1. KAg2SbS4 (I-42m): r²SCAN0 average volume per atom 25.4 A^3/atom; vs expt.: volume = 25.01 Å³/atom (diffraction)
2. LiOH (P4/nmm): rVV10 average volume per atom 8.8 A^3/atom; vs expt.: volume = 9.08 Å³/atom (diffraction)
3. rock-salt ZrN (Fm-3m): MS2 average volume per atom 12.0 A^3/atom; vs expt.: volume = 11.99 Å³/atom (diffraction)
4. calomel (HgCl): optB88-vdW average volume per atom 28.0 A^3/atom; vs expt.: volume = 27.35 Å³/atom (diffraction)
5. Rb2CuCl4 (Cmce): optB88-vdW average volume per atom 28.1 A^3/atom; vs expt.: volume = 28.70 Å³/atom (diffraction)
6. cubic RbCaF3: rev-vdW-DF2 average volume per atom 17.8 A^3/atom; vs expt.: volume = 17.56 Å³/atom (diffraction)
7. α-Ta2C (P-3m1): r2SCAN meta-GGA average volume per atom 13.8 A^3/atom; vs expt.: volume = 13.77 Å³/atom (293 K, diffraction)
8. β-NbPt3: DFT (PBEsol) average volume per atom 15.4 A^3/atom; vs expt.: volume = 15.35 Å³/atom (diffraction)